compound & symmetry & system & method & remark & result & measured \\
\hline
Al3 In1 N4 & Cm & - & SCAN & - & volume per atom 12 A^3/atom & - \\
Ga1 In3 Se4 & P3m1 & -0.5% isotropic strain within the (0001) plane & PET-MAD-S 1.6+D3(BJ) (machine-learned potential) & - & volume per atom 28 A^3/atom & - \\
cubic elpasolite Cs2NaYF6 & - & - & PET-OMat-S (machine-learned potential) & - & volume per atom 19 A^3/atom & - \\
Ba1 Fe4 Se6 Sr1 & Amm2 & ferromagnetic configuration & DFT-PBEsol & - & volume per atom 22 A^3/atom & - \\
N4 Nb3 Ta1 & C2 & +0.75% [100]/[001] shear strain & DFT-PBEsol & doubtful: the k-points may have missed a band edge, or a crossing of bands & electron band mass 0.48 m_e & - \\
trigonal Te & - & ε_biax = +2% in the (0001) plane, all other strains zero & PBEsol+D3(BJ) & - & lowest zone-center optical phonon frequency (negative if imaginary) 80.46 cm⁻¹ & - \\
O3 Pb1 Zr1 & P4mm & fixed PbTiO3 cell & PW91 & - & calculated minimum direct energy gap 2.599 eV & - \\
Ga3 Ge2 In1 S8 & C222 & - & DFT-r2SCAN & - & density of electronic states g(E) within roughly 0.4 eV on either side of the Fermi level 0.186 states/eV per atom & - \\
SnSiO4 & Cmmm & +2.4% biaxial strain in the (010) plane & DFT-PBE & without LO-TO splitting & top zone-centre optical mode 770 cm⁻¹ & - \\
Fe3 O4 & F-43m & - & LDA+U & - & density of electronic states g(E) within roughly 0.4 eV on either side of the Fermi level 0.333 states/eV per atom; spin polarisation in the vicinity of the Fermi level -99.56 %; maximum local spin moment 4.017 μ_B & Fe3 O4 (Fd-3m): ordered moment = 4 μB (powder, for Fe, 298 K, A (tetrahedral) site, room temperature uncertain) \\
Ge7 Sn1 & R3m & +3% isotropic strain within the (0001) plane & DFT-PBEsol & - & lattice constant a 4.214 Å; cell parameter along the c axis 39.65 Å; D_calc 5.124 g cm⁻³; nearest-neighbor distance averaged over all atoms 2.493 Å; shortest Sn–X distance (X in the first shell) 2.607 Å; largest Sn–ligand distance in the first coordination shell 2.650 Å & - \\
Ba1 O6 Pb2 Sr1 & P4/mmm & - & SevenNet-l3i5 (machine-learned potential) & - & volume per atom 16 A^3/atom & - \\
InTe & P63/mmc & - & PBE+D3(BJ) & - & volume per atom 35 A^3/atom & InTe (Fm-3m): volume = 29.22 Å³/atom (diffraction) \\
La1 Lu1 O8 Ta2 & C2 & -3.6% isotropic strain within the (100) plane & HSE06@PBE & - & calculated electronic band gap 5.8 eV & - \\
C1 Cr1 N1 Ti1 & Cm & +1.2% [001]/[010] shear strain & DFT-PBEsol & - & net magnetic moment μ 0.0 μ_B/atom & - \\
In1 O6 Sc1 Zn3 & R3m & - & DFT-r2SCAN & - & heat of formation -2.1 eV atom⁻¹ & - \\
Ba1 Hf2 O6 Sr1 & P4/mmm & ε_[110] = +2%, uniaxial & PET-OMat-S (machine-learned potential) & doubtful: the cells may differ in a second way, such as a distortion that only some of them made, so their differences needn't come from the stated change & volume per atom 15 A^3/atom & - \\
TiPdGe & P-62m & -2% biaxial strain in the (0001) plane & SevenNet-0 (machine-learned potential) & - & strain energy per atom 4.467 meV/atom; average in-plane stress (σxx + σyy)/2 (tensile > 0) -2.438 GPa & - \\
Li2 Na2 O1 S1 & R-3m & - & DFT-PBEsol & - & volume per atom 16 A^3/atom & - \\
Fe1 Li1 Nb1 O4 & Imma & - & optB88-vdW & doubtful: the run may have ended in a false, metastable or unconverged electronic or spin state & net magnetic moment μ 0.2 μ_B/atom & - \\
TiReS4 & - & sheet, +1.5% biaxial strain in its plane & PBEsol+SOC & - & vacuum work function 5.9 eV & - \\
Cd1 S1 Se1 Sn1 & - & two-dimensional structure & SCAN & doubtful & E_vac − E_VBM 4.3 eV & - \\
Al2 Nb1 Ni1 & I4/mmm & - & MACE-MPA-0 (machine-learned potential) & doubtful: it relaxed to a cell whose proportions differ from the given one's by over 8% & volume per atom 14 A^3/atom & - \\
rhombohedral Sb & - & - & DFT (LDA) & doubtful & density of electronic states g(E) within roughly 0.4 eV on either side of the Fermi level 0.168 states/eV per atom & - \\